Simulation summary

1. FeCo3Pt [P21/m], (010) surface, 5.4 Å film: PBEsol magnetic moment per atom 1.75 μ_B/atom
2. Co1 Pt2(001) surface [I41/amd, No. 141], 11.4 Å film: r2SCAN magnetic moment per atom 0.94 μ_B/atom
3. Hf2TaFe [Fmmm]: r2SCAN magnetic moment per atom 0.23 μ_B/atom
4. Au4 Fe1 Pt1 [C2/m, No. 12]: PBEsol magnetic moment per atom 0.53 μ_B/atom
5. F6 Mg1 Mn2(10-11) surface [R-3, No. 148], 9.2 Å film: r²SCAN+rVV10 magnetic moment per atom 1.11 μ_B/atom
6. Ag3 Co2 Cu1(11-20) surface [P3m1, No. 156], 8.1 Å film: r2SCAN magnetic moment per atom 0.63 μ_B/atom
7. PuCoC2 [Amm2]: PBEsol magnetic moment per atom 1.19 μ_B/atom
8. Co2 Cu1 Ni2(10-10) surface [P-3m1, No. 164], 6.4 Å film: optPBE-vdW magnetic moment per atom 0.93 μ_B/atom
9. Mn1 Pt1 Se4 [P2/m, No. 10]: LDA magnetic moment per atom 0.47 μ_B/atom
10. Mg4CuO5 [I4/mmm], (110) surface, 6.3 Å film: HSE06 magnetic moment per atom 0.10 μ_B/atom
11. Cr4AlGeC2 [P-6m2], (11-20) surface, 5.7 Å film: r2SCAN magnetic moment per atom 0.93 μ_B/atom
12. Co4 Pd1(10-11) surface [R-3m, No. 166], 6.6 Å film: PBEsol magnetic moment per atom 1.50 μ_B/atom
13. Al1 Co4 W1(10-10) surface [P-3m1, No. 164], 8.0 Å film: WC magnetic moment per atom 0.79 μ_B/atom
14. Cr2 S4 Zr1(001) surface [C2/m, No. 12], 5.4 Å film: LDA+SOC magnetic moment per atom 0.43 μ_B/atom
15. Ni2 O7 V2 [C2/m, No. 12]: r²SCAN+rVV10 magnetic moment per atom 0.36 μ_B/atom
16. Co2 Dy1 Si2 [I4/mmm, No. 139]: HSE06 magnetic moment per atom 1.01 μ_B/atom
17. WCo2Ni [I-4m2]: LDA magnetic moment per atom 0.19 μ_B/atom
18. F6 Ru1 Tl1(11-20) surface [R-3m, No. 166], 3.9 Å film: HSE06 magnetic moment per atom 0.38 μ_B/atom
19. Co1 Ge1 Ni1 Zn1 [F-43m, No. 216]: r2SCAN magnetic moment per atom 0.36 μ_B/atom
20. Co4 Mo1 [C2/m, No. 12]: PBEsol magnetic moment per atom 0.69 μ_B/atom
21. Ga1 Mn2 W1(110) surface [Fm-3m, No. 225], 8.3 Å film: LDA magnetic moment per atom 0.46 μ_B/atom
22. Cr1 P1 Pd1(10-10) surface [P-62m, No. 189], 21.9 Å film: PBEsol magnetic moment per atom 1.02 μ_B/atom
23. Cu2 Mn1 Rb2 Te4(001) surface [C2/m, No. 12], 9.6 Å film: PBEsol magnetic moment per atom 0.39 μ_B/atom
24. Cs4 O4 Ru1 [C2/m, No. 12]: HISS magnetic moment per atom 0.22 μ_B/atom
25. Al2 Co1 Fe4 [R-3m, No. 166]: vdW-DF2 magnetic moment per atom 1.18 μ_B/atom
26. gamma-Ni2SiO4: HSE06 magnetic moment per atom 0.57 μ_B/atom
27. Ba1 F6 Re1 [R-3m, No. 166]: r2SCAN magnetic moment per atom 0.38 μ_B/atom
28. Fe2 Pd7(001) surface [Fmmm, No. 69], 11.6 Å film: HSEsol magnetic moment per atom 1.06 μ_B/atom
29. Cr1 Pd8(110) surface [I4/mmm, No. 139], 11.6 Å film: HSE06 (remark: not the ground state) magnetic moment per atom 0.23 μ_B/atom
30. Hg5 Mn2(100) surface [P4/mbm, No. 127], 4.9 Å film: HSEsol magnetic moment per atom 1.28 μ_B/atom
31. Cd1 I4 V1 [C2/m, No. 12], two-dimensional crystal, 2 layers: r²SCAN+D3(BJ) magnetic moment per atom 0.50 μ_B/atom
32. Heusler NbCo2Ga: BLYP magnetic moment per atom 0.46 μ_B/atom; vs experiment: saturation moment per atom = 0.3475 μB